Calculated properties

We ran PBE+SOC on HfTi2N3 (P21/m, no. 11) and found that its volume is 10.4 Å3/atom.
We ran DFT-PBEsol on cubic CaZrO3 (Pm-3m, no. 221) and found that its volume is 13.8 Å3/atom. In the lab, CaZrO3 (Pm-3m) shows a volume of 12.99 Å³/atom (diffraction).
When W2AlNi (Pmm2) (at 8 GPa) is calculated with EAM (force field), the volume is 15.0 Å3/atom.
When MgCd3O4 (P3m1, no. 156) ([0001] axis strained uniaxially by +1%) is calculated with PET-OMAD-S (machine-learned potential), the volume is 15.2 Å3/atom.
We ran MACE-MPA-0 (machine-learned potential) on Ti6AlSiC4 (P-6m2) (-2.25% biaxial strain in the (0001) plane) and found that its volume is 12.0 Å3/atom.
We ran SevenNet-l3i5+D3(BJ) (machine-learned potential) on In5GaSe5S (P3m1, no. 156) and found that its volume is 28.3 Å3/atom.
We ran DFT-PBEsol on Fe6PdPt (P4/mmm) and found that its volume is 12.4 Å3/atom.
When SnSi3O8 (C2/m, no. 12) is calculated with MACE-MPA-0 (machine-learned potential), the volume is 9.1 Å3/atom.
We ran GFN1-xTB (tight binding) on ZrSe2 (P-3m1, no. 164) (remark: doubtful: it relaxed to a cell whose proportions differ from the given one's by over 8%) and found that its volume is 24.5 Å3/atom.
When InGa5PAs5 (Cm, no. 8) ((010) in-plane biaxial strain of +1.5%) is calculated with DFT-PBE, the volume is 24.7 Å3/atom.
We ran DFT-r2SCAN on Zr3Mo3C2N4 (P3m1, no. 156) and found that its volume is 11.4 Å3/atom.
When Ru2SnSeS2 (Pc, no. 7) is calculated with DFT-PBEsol, the volume is 17.4 Å3/atom.
We ran DFT-PBEsol on ZrS2 (P21/c, no. 14) and found that its volume is 19.9 Å3/atom.
We ran r²SCAN+rVV10 on Nb3V3Fe2 (R3m, no. 160) and found that its volume is 14.0 Å3/atom.
We ran PET-MAD-S 1.6 (machine-learned potential) on TaNb4N5 (Amm2) and found that its volume is 10.9 Å3/atom.
We ran MACE-MPA-0 (machine-learned potential) on FeGa2Te4 (P-42m, no. 111) (at p = 6 GPa) and found that its volume is 27.2 Å3/atom.
We ran DFT-PBEsol on In2GaAlO6 (R3) (+1.5% uniaxial strain along [11-20]) and found that its volume is 10.7 Å3/atom.
When Ba2ZrNbO6 (P4/mmm, no. 123) is calculated with DFT-PBE, the volume is 14.6 Å3/atom.
When Sr2ScTaO6 (P4/mmm, no. 123) is calculated with SevenNet-0 (machine-learned potential), the volume is 13.7 Å3/atom.
We ran rev-vdW-DF2 on Hf3SnS8 (P-4m2) and found that its volume is 21.1 Å3/atom.
When SnGeSTe (R3m, no. 160) is calculated with DFT (LDA), the volume is 24.9 Å3/atom.
When Pt7Ni (P2/m, no. 10) ((001) in-plane biaxial strain of -1%) is calculated with MEAM (force field), the volume is 14.5 Å3/atom.
We ran DFT-PBE on Li6Hf2O7 (C2/c, no. 15) ([100] axis strained uniaxially by +1.2%) and found that its volume is 10.5 Å3/atom.
We ran SevenNet-l3i5 (machine-learned potential) on SnWO5 (Pm, no. 6) ((001) in-plane biaxial strain of -1.6%) and found that its volume is 13.9 Å3/atom.
We ran DFT-PBE on InSb-I ((001) in-plane biaxial strain of +3%) and found that its volume is 37.2 Å3/atom. As measured, unstrained InSb (F-43m) has a volume of 33.85 Å³/atom (diffraction).
We ran PET-MAD-S 1.6 (machine-learned potential) on Bi2Se3O10 (C2/c) (-2.4% biaxial strain in the (001) plane) and found that its volume is 14.4 Å3/atom. In experiments on unstrained Bi2Se3O10 (C2/c), the volume is 14.59 Å³/atom (173 K, diffraction).
When Ir3Ga (Pm-3m, no. 221) is calculated with AM05, the volume is 14.0 Å3/atom.
When Zn4P2S (P4/mmm, no. 123) is calculated with DFT-PBEsol, the volume is 17.1 Å3/atom.
When Mg2GeSiO6 (R3, no. 146) is calculated with rigid-ion Morse (force field), the volume is 9.6 Å3/atom.
We ran DFT-PBEsol on HfTaB2 (P4/mmm, no. 123) and found that its volume is 12.7 Å3/atom.
We ran MEAM (force field) on FeCoNi (Imm2, no. 44) ((001) in-plane biaxial strain of +3%) and found that its volume is 11.8 Å3/atom.
We ran PET-OMAD-S (machine-learned potential) on Zr4CN3 (Cmmm, no. 65) and found that its volume is 12.0 Å3/atom.